First-principles data

| Formula | Space group | Case | Method | Remark | Result | experimental value |
|---|---|---|---|---|---|---|
| W2Mo2SeTe7 | Pm | -2% biaxial strain in the (001) plane | optB88-vdW | - | density of states within about 0.4 eV of the Fermi level 0.315 states/eV per atom | - |
| Cr7MoN8 | Cm | - | DFT (LDA) | doubtful | density of states within about 0.4 eV of the Fermi level 0.623 states/eV per atom | - |
| RuGe₂ | Cmce, #64 | biaxially strained by +2% in the (001) plane | SCAN | - | density of states within about 0.4 eV of the Fermi level 0.551 states/eV per atom | - |
| β-CuSe | - | - | MS2 | - | density of states within about 0.4 eV of the Fermi level 0.360 states/eV per atom | - |
| Al4N3P | P3m1 | - | DFT-PBEsol | doubtful | density of states within about 0.4 eV of the Fermi level 0.372 states/eV per atom | - |
| Si₇C₆Ge | Cm, #8 | at a pressure of 8 GPa | GFN1-xTB (tight binding) | - | density of states within about 0.4 eV of the Fermi level 0.141 states/eV per atom | - |
| InB₅N₂Sb₄ | P3m1, #156 | - | DFT-PBEsol | - | density of states within about 0.4 eV of the Fermi level 0.153 states/eV per atom | - |
| Fe₈WMoNb₂ | P3m1, #156 | - | DFT-PBEsol | doubtful | density of states within about 0.4 eV of the Fermi level 1.249 states/eV per atom; spin polarisation near the Fermi level 5.89 %; largest spin moment on one atom 0.997 μB | - |
| Ti₅HfN₆ | C2/m, #12 | biaxially strained by -0.8% in the (010) plane | RPBE | - | density of states within about 0.4 eV of the Fermi level 0.432 states/eV per atom; energy relative to the unstrained cell 2.171 meV/atom; mean in-plane stress, positive in tension -4.387 GPa | - |
| Sn₂Si₆C₇Ge | P3m1, #156 | (0001) in-plane biaxial strain of +2.4%, no out-of-plane cell relaxation | GFN1-xTB (tight binding) | - | density of states within about 0.4 eV of the Fermi level 0.034 states/eV per atom; energy relative to the unstrained cell 17.44 meV/atom; mean in-plane stress, positive in tension 8.572 GPa | - |
| FeTeS | P2₁/c, #14 | - | DFT-PBE | doubtful | density of states within about 0.4 eV of the Fermi level 0.537 states/eV per atom | - |
| Mo₂WTaS₈ | Pmm2, #25 | - | DFT-r2SCAN | - | density of states within about 0.4 eV of the Fermi level 0.211 states/eV per atom | - |
| PdPtMn₂ | Pmmm, #47 | - | DFT-r2SCAN | - | density of states within about 0.4 eV of the Fermi level 0.314 states/eV per atom; largest spin moment on one atom 4.085 μB | PdPtMn2 (alloy, P4/mmm): ordered moment = 4.09 μB (for Mn, 296 K, neutron powder diffraction) |
| IrCo2NiSi8 | C2/m | - | DFT-PBEsol | - | density of states within about 0.4 eV of the Fermi level 0.283 states/eV per atom | - |
| Cu₂Ru₄Ta₃Ti₃ | P-3m1, #164 | - | DFT-PBE | doubtful: the average over energy may be far from the value at the Fermi level itself, and can even change the other way | density of states within about 0.4 eV of the Fermi level 0.621 states/eV per atom | - |
| Sn₆Cu₅Co | R-3, #148 | (0001) in-plane biaxial strain of +3%, no out-of-plane cell relaxation | AM05 | - | density of states within about 0.4 eV of the Fermi level 0.517 states/eV per atom | - |
| Fe₃P₂O₁₀ | C2/m, #12 | -1% strain applied along the [100] axis | DFT-PBE | - | density of states within about 0.4 eV of the Fermi level 0.329 states/eV per atom; spin polarisation near the Fermi level -29.31 %; largest spin moment on one atom 3.840 μB; energy relative to the unstrained cell 0.466 meV/atom; uniaxial stress, positive in tension -1.153 GPa | - |
| Nb₂TiWO₈ | Pm, #6 | -0.5% strain applied along the [001] axis | WC | - | density of states within about 0.4 eV of the Fermi level 0.472 states/eV per atom | - |
| MnPt5Ni6 | P4/mmm | +1% biaxial strain in the (001) plane | DFT-PBEsol | - | density of states within about 0.4 eV of the Fermi level 1.467 states/eV per atom; spin polarisation near the Fermi level -22.42 %; largest spin moment on one atom 3.317 μB; energy relative to the unstrained cell 1.646 meV/atom; mean in-plane stress, positive in tension 1.963 GPa | - |
| SrCu2PbSe4 | Ama2 | - | r2SCAN+rVV10 | - | density of states within about 0.4 eV of the Fermi level 0.485 states/eV per atom | - |
| ZrGe2SiSe8 | Imm2 | at 4 GPa | DFT-r2SCAN | - | density of states within about 0.4 eV of the Fermi level 0.399 states/eV per atom | - |
| Sn₁₁Ga | Cm, #8 | - | DFT-r2SCAN | - | density of states within about 0.4 eV of the Fermi level 0.422 states/eV per atom | - |
| RhRu₁₁ | Amm2, #38 | - | DFT-PBEsol | - | density of states within about 0.4 eV of the Fermi level 0.817 states/eV per atom | - |
| B₆N₅P | Cm, #8 | biaxially strained by -0.8% in the (001) plane | r2SCAN+rVV10 | - | density of states within about 0.4 eV of the Fermi level 0.095 states/eV per atom | - |